First-principles data

1. H6Na2O6Sn [R-3, no. 148]: r2SCAN+rVV10 crystallographic density Dx 3.19 g cm⁻³, atomisation energy per atom 3.91 eV per atom; vs lab value: density 3 g/cm³ (hexagonal, single crystal)
2. CoGdSi3 [Pm-3m, no. 221]: r2SCAN meta-GGA crystallographic density Dx 5.74 g cm⁻³, energy above the lowest-energy combination of other phases 681 meV/atom, atomisation energy per atom 4.48 eV per atom, DOS at the Fermi level 0.72 per eV per atom
3. B1 HoTe: r2SCAN meta-GGA (remark: 4f moments left out) net magnetic moment μ 0.00 μ_B/atom
4. Mg2PtZr6 [I4/mmm, no. 139]: PBEsol, harmonic minimum PBEsol ω_opt at Γ (< 0 if imaginary) 40 1/cm, PBEsol wavenumber of the highest mode at q = 0 with no LO-TO correction 218 1/cm, minimum phonon wavenumber over wave vectors that double the unit cell (DFT-PBEsol, negative when imaginary) -57 1/cm, PBEsol minimum phonon frequency ω_min (negative if imaginary, otherwise set to 0) -57 1/cm, ω_max (PBEsol phonons) 240 1/cm
5. orthorhombic BCr: r2SCAN meta-GGA maximum local magnetic moment 0.73 μ_B, magnetization 0.00 T, magnitude of the spin polarisation of the Fermi-level density of states 0.0 %, ferromagnetic stabilization energy relative to the lowest competing magnetic order -7.7 meV per magnetic atom
6. BaF6Si [P63mc, no. 186]: r2SCAN meta-GGA net magnetic moment μ 0.00 μ_B/atom
7. Ba3Pb5 [Cmcm, no. 63]: DFT (PBE) mean atomic volume 38.0 Å^3/atom; vs lab value: volume 35.91 Å³/atom (diffraction)
8. AlNi5Si2 [Pbam, no. 55]: DFT (PBE) crystallographic density Dx 6.96 g cm⁻³, energy above the lowest-energy combination of other phases 79 meV/atom, atomisation energy per atom 5.04 eV per atom, DOS at the Fermi level 0.53 per eV per atom
9. Ir4NiY [P-6m2, no. 187]: r2SCAN meta-GGA incompressibility 242 GPa
10. TcO(SO4)·H2O [C2, no. 5]: r2SCAN meta-GGA maximum local magnetic moment 1.54 μ_B, magnetization 0.31 T
11. Al2LuO6Y [P21/m, no. 11]: r2SCAN meta-GGA r2SCAN-calculated ε_inf 3.83
12. GeINaO6 [P312, no. 149]: r2SCAN meta-GGA crystallographic density Dx 4.72 g cm⁻³, energy above the lowest-energy combination of other phases 11 meV/atom, atomisation energy per atom 3.71 eV per atom
13. FO2Tl2 [C2/m, no. 12]: HSE06 hybrid DFT calculated direct band gap 1.65 eV
14. RaS·8H2O [P4, no. 75]: r2SCAN+rVV10 crystallographic density Dx 2.74 g cm⁻³, energy above the lowest-energy combination of other phases 30 meV/atom, atomisation energy per atom 3.64 eV per atom
15. GdP2Rh2 [P4/nmm, no. 129]: r2SCAN meta-GGA crystallographic density Dx 8.79 g cm⁻³, energy above the lowest-energy combination of other phases 39 meV/atom, atomisation energy per atom 5.52 eV per atom, DOS at the Fermi level 0.45 per eV per atom
16. CHfLu [P3m1, no. 156]: r2SCAN meta-GGA mean atomic volume 18.0 Å^3/atom